| Compound | Space group | System | measured | Method | Remark | Result |
|---|---|---|---|---|---|---|
| CuMo2Ti2 | No. 139 | - | - | rMS-RPBEl | - | mean atomic volume 15.3 Å³ per atom |
| ordered Sr0.5Ca0.5Sc2O4 | No. 216 | - | - | HSE06 | - | calculated direct band gap 5.783 eV |
| anatase-type zirconium dioxide | - | - | ZrO2 (P21/c): volume = 11.73 Å³/atom (298 K, diffraction) | PBEsol | - | mean atomic volume 14.2 Å³ per atom |
| AuNbTaHf | No. 139 | - | - | PET-OMat-S (machine-learned potential) | - | G_VRH 49.66 GPa; modulus of elasticity (Hill average) 134.4 GPa; highest Γ-point phonon frequency of the simulation cell 202.9 cm^-1; Ta2NbAu–Hf2NbAu mixing energy (P4/mmm endmembers as reference) -10.44 meV/atom; Poisson's ratio (Hill) 0.353; polycrystalline longitudinal sound velocity 3.916 km s⁻¹ |
| In2CrSbO8 | No. 65 | - | - | SevenNet-0 (machine-learned potential) | - | bulk elastic modulus 145 GPa |
| BeZn2Te3 | P3m1 | - | - | HSEsol | without LO-TO splitting | highest phonon wavenumber at q = 0 (without LO–TO splitting) 480 cm^-1 |
| ordered Sc2Hf0.5Ti0.5In3 | No. 139 | ε_biax = +0.75% in the (001) plane | - | r2SCAN | without LO-TO splitting | highest phonon wavenumber at q = 0 (without LO–TO splitting) 243 cm^-1 |
| HgLiKS2 | No. 119 | - | - | TASK | - | effective mass of electrons 0.36 mₑ |
| RuFePd2Sr2Ge4 | No. 21 | - | - | optB86b-vdW | doubtful | total magnetic moment per atom 0.00 μB per atom |
| CuRbSe | No. 139 | - | - | PBEsol | - | effective mass of electrons 0.49 mₑ |
| Cr2Ta3 | No. 139 | - | - | PBEsol | - | elastic stiffness c33 353.7 GPa; elastic stiffness c44 36.97 GPa; Poisson's ratio (Hill) 0.390; polycrystalline longitudinal sound velocity 4.578 km s⁻¹; polycrystalline shear wave velocity 1.942 km s⁻¹; elastic-constant Debye temperature TD 264.9 K |
| HfZrMoAu | F-43m | - | - | BEEF-vdW | - | D(E) averaged from about 0.2 eV below to about 0.2 eV above EF 0.783 states/eV per atom; average Fermi velocity 4.207 10⁵ m/s; G_VRH 51.89 GPa; modulus of elasticity (Hill average) 139.5 GPa; elastic stiffness c11 197.8 GPa; elastic stiffness c12 125.4 GPa |
| Al2CuAgTe4 | No. 82 | - | - | PBEsol | without LO-TO splitting | highest phonon wavenumber at q = 0 (without LO–TO splitting) 317 cm^-1 |
| MgCa3O4 | No. 65 | ε_[001] = +1.6%, uniaxial | MgCa3O4 (alloy, Fm-3m): static permittivity = 10 (film, 15 nm, capacitance-voltage) | r2SCAN | - | static dielectric constant ε0 19.9 |
| Fe6AlGaSi4 | I4/mmm | - | - | AM05 | - | mean atomic volume 10.5 Å³ per atom |
| NbCuO3 | No. 12 | +2.4% (001) biaxial strain, out-of-plane dimension fixed | unstrained NbCuO3 (monoclinic, C2/m): band gap = 2.0 eV | PBEsol | - | calculated band gap 0.97 eV |
| CaCu3B | P4mm | on the lattice of CaPd3B | - | r2SCAN | - | D(E) averaged from about 0.2 eV below to about 0.2 eV above EF 0.372 states/eV per atom |
| ordered Mg0.5Zn0.5O | No. 59 | - | Mg0.5Zn0.5O (alloy, P63mc): band gap = 4.5 eV (film) | vdW-DF-C09 | - | calculated direct band gap 3.001 eV |
| CdBeGe2As4 | No. 82 | - | - | GLLB-SC | doubtful | effective mass of electrons 0.21 mₑ |
| BaCaTi2O6 | R3 | - | - | MACE-MPA-0 (machine-learned potential) | - | formation enthalpy -3.19 eV atom⁻¹ |
| hcp Cd | P63/mmc | - | resistivity = 6.54 μΩ cm (hexagonal, single crystal, in the basal plane, 273 K), resistivity = 7.79 μΩ cm (hexagonal, single crystal, along c, 273 K), electron–phonon coupling constant = 0.38 (by McMillan's formula, inverted McMillan formula from Tc and the Debye temperature) | r2SCAN | - | minimum optical phonon frequency ω_min at the Γ point (imaginary modes negative) 36.01 cm^-1; phonon-limited basal-plane resistivity at 300 K 11.43 micro-ohm cm; phonon-limited resistivity along the c axis at 300 K 19.20 micro-ohm cm; λep 0.798; electron mean free path λ (300 K) 10.01 nm |
| SnHfS4 | No. 156 | ε_[1-100] = +4.5%, uniaxial | - | PET-OMat-S+D3(BJ) (machine-learned potential) | - | minimum optical phonon frequency ω_min at the Γ point (imaginary modes negative) 17.73 cm^-1 |
| Ga2Pd2YBa | No. 164 | - | - | r2SCAN | - | D(E) averaged from about 0.2 eV below to about 0.2 eV above EF 0.713 states/eV per atom; direction-averaged Drude plasma frequency 4.335 eV; Drude ħω_p (ab-plane component) 5.035 eV; ħω_p,c 2.387 eV; direction-averaged resistivity scaling figure of merit (ρ0λ) 14.87 10⁻¹⁶ Ω m²; ρλ perpendicular to the c-axis 11.70 10⁻¹⁶ Ω m² |
| HgPb4S3Se2 | No. 160 | - | - | r2SCAN | - | formation enthalpy -0.56 eV atom⁻¹ |